Calculated properties

La2Mn2CGe2 (C2/m), (010) surface, 4.1 Å film / HISS / N(E) within ~0.2 eV of EF: 0.456 states/eV per atom / DOS spin polarization near EF: 31.61 % / largest local spin magnetic moment μ_spin: 3.420 μB
Sn5Mg (10-10) surface (P-62m), 4.9 Å thin film / HSE06 hybrid DFT (remark: doubtful: it includes the strain energy of another functional's geometry) / surface energy σ: 0.37 J/m2
Pd6CuIn (P4/mmm), Zn substituting for Pd (next to 2 Cu, 2 In and 8 Pd), 1 in 24 / HSE06 hybrid DFT / energy of substitution: -1.24 eV
Nb2CSSe, 2D form / DFT (PBEsol) / N(E) within ~0.4 eV of EF: 0.249 states/eV per atom
MgRbBO3 (P2_13) / DFT (PBEsol) / median of the energy distribution of optical transitions: 11.98 eV
cubic perovskite BaNbO3 (Pm-3m), Sb substituting for Nb, 1 in 8 / HSE06 hybrid DFT (remark: doubtful: the k-mesh, or the interpolation on it, may be too coarse) / N(E) within ~0.4 eV of EF: 0.250 states/eV per atom
CuAu5Mg4 (P4/mmm), substitutional lithium on the magnesium site (Li_Mg) (8-fold site), substituted fraction x = 1/16 / MS-PBEl / N(E) within ~0.4 eV of EF: 0.266 states/eV per atom
HfCa2O4 (100) surface (Pbam), 5.7 Å thin film / HSE06 hybrid DFT / computed electronic band gap: 3.00 eV
Sn8Si7C (P1), neutral Si vacancy (site 3 of 7), 32-atom cell / DFT-LDA / N(E) within ~0.4 eV of EF: 0.196 states/eV per atom
SbTeBr (P3m1), 2D form, 3 layers thick / DFT-LDA (remark: doubtful) / electron affinity χ: 6.19 eV
HfTaSi (I4/mmm), (001) surface, 21.7 Å film / HSE06 hybrid DFT / N(E) within ~0.2 eV of EF: 0.395 states/eV per atom
AuSrAs (P6_3/mmc), neutral copper interstitial defect (Cu_i), 24-atom supercell, referenced to the pure elements / r2SCAN+D4 / formation enthalpy: 2.30 eV
MgZn2F6 (P-31m), (10-10) surface, 8.8 Å film / DFT (PBEsol) / surface energy σ: 0.72 J/m2
Ag2CdGeS4 (I-42m), (100) surface, 11.2 Å film / HSE06 hybrid DFT / computed smallest direct gap: 2.081 eV [measured: bulk Ag2CdGeS4 (Pna21): band gap = 2.32 eV (UV/vis/NIR diffuse reflectance)]
V5MnB8 (C2) / r2SCAN meta-GGA / net magnetization: 0.18 μB/atom
ordered MoSe1.6Te0.4 (Cm), 2D form, 2 layers thick / r2SCAN meta-GGA / electron affinity χ: 3.92 eV
Sn2Ca6O (Fm-3m) / DFT (PBEsol) / longitudinal sound velocity vl (polycrystalline): 5.134 km/s / S-wave velocity of the polycrystalline material: 3.253 km/s / Debye characteristic temperature from elastic data: 361.1 K
zincblende HgSe (F-43m), substitutional cobalt on the mercury site (Co_Hg), Co doping level: 12.5% / WC / total magnetization of the cell: 2.969 μB / largest local spin magnetic moment μ_spin: 2.360 μB
In2Pd5FeMg6 (P1), near pair / r2SCAN+rVV10 / N(E) within ~0.4 eV of EF: 0.381 states/eV per atom / DOS spin polarization near EF: -10.27 % / total magnetization of the cell: 4.396 μB / largest local spin magnetic moment μ_spin: 2.670 μB
CdZn4O5 (Imm2) / r2SCAN meta-GGA / computed widest DOS gap near the Fermi level EF: 0.763 eV / computed E_LUMO − E_HOMO: 0.763 eV
Ti2Ba3O6 (I4/mmm) / HSEsol / computed electronic band gap: 0.00 eV
CuCs4Br3 (Cmmm) / HSE06 hybrid DFT (remark: doubtful) / harmonic mean of the directional hole effective masses: 2.194 m_0
TiTaMo2 (Cmcm), (010) surface, 8.9 Å film / DFT (PBEsol) / workfunction: 4.64 eV
Pt6Y2Si (0001) surface (R-3m), 5.8 Å thin film / AM05 / N(E) within ~0.2 eV of EF: 0.540 states/eV per atom
Sn3Pd2 (0001) surface (P6_3/mmc), 13.0 Å thin film / HISS (remark: doubtful: it includes the strain energy of another functional's geometry) / surface energy σ: 0.97 J/m2
GaIn3Te2Se2, 2D form / r2SCAN meta-GGA (remark: doubtful) / electron affinity χ: 4.38 eV
Sc4RbCs3S8 (R3m) / DFT (PBEsol) / average electron effective mass: 0.60 m_0
Cu7Co (010) surface (P2_1/m), 6.2 Å thin film / HSEsol (remark: doubtful: the result may owe much to the strain of another method's geometry) / net magnetization: 0.26 μB/atom
Pt4S4Se3Te (Pm), neutral sulfur antisite on the platinum site (S_Pt) (site 2 of 4), 24-atom supercell, referenced to the pure elements / MACE-MPA-0 (machine-learned potential) (remark: doubtful: it includes the strain energy of another functional's geometry) / formation enthalpy: 2.47 eV
Sn3Mg4Ca (P4/mmm), neutral magnesium vacancy (V_Mg), 32-atom supercell, referenced to the pure elements / HSE06 hybrid DFT (remark: doubtful: it includes the strain energy of another functional's geometry) / formation enthalpy: 0.83 eV
Cd4S3Se (C2/m), (010) surface, 7.7 Å film / r2SCAN meta-GGA / average nearest-neighbor distance: 2.572 Å / film thickness measured between the outermost atomic centers: 6.342 Å / minimum interatomic distance: 2.549 Å
Al3PdCo2 (110) surface (P4/mmm), 5.9 Å thin film / DFT (PBEsol) / N(E) within ~0.2 eV of EF: 0.675 states/eV per atom / DOS spin polarization near EF: -22.93 % / largest local spin magnetic moment μ_spin: 0.620 μB